formula  system  theory  lattice constant a [Å]  lattice constant b [Å]  lattice constant c [Å]  density [g/cm³]  mean distance to the nearest neighbour [Å]  shortest distance from Al to its first shell of neighbours [Å]  measured
h-TiAl2  -1% biaxial strain in the (100) plane  r²SCAN  3.938  11.96  3.950  3.636  2.713  2.706  TiAl2 (Cmmm): a = 3.959, b = 12.094, c = 4.032 Å (diffraction, on the paper's own axes); unstrained TiAl2 (I41/amd): density 3.512 g/cm³ (X-ray density)